Calculated properties

DFT-r2SCAN predicts that cubic perovskite lead titanium oxide (remark: doubtful) has a CBM effective mass of 0.72 m₀. DFT-PBEsol predicts that LiAlTe2 (I-42d) has a CBM effective mass of 0.38 m₀. PBE+SOC predicts that SrTiO3 (strontium titanium oxide) (P4mm) has a CBM effective mass of 0.53 m₀. In the lab, SrTiO3 (Pm-3m) shows an electron mass of 1.5 mₑ (a cyclotron mass, at a low temperature, by quantum oscillations, on electron-doped single crystals). DFT-PBE predicts that Tl9Sb2AsS9 (P3m1) has a CBM effective mass of 0.56 m₀. DFT-PBE predicts that Cd3S2Se (Cm) has a CBM effective mass of 0.10 m₀. DFT (LDA) predicts that Ag2SeBr6 (Fm-3m) has a CBM effective mass of 0.24 m₀. DFT (LDA) gives W3MoSe6Te2 (Pmm2) (remark: doubtful: the k-points may have missed a band edge, or a crossing of bands) a CBM effective mass of 0.62 m₀. DFT-PBE predicts that ScAlSi2O7 (C2) (-1.5% biaxial strain in the (100) plane) has a CBM effective mass of 1.91 m₀.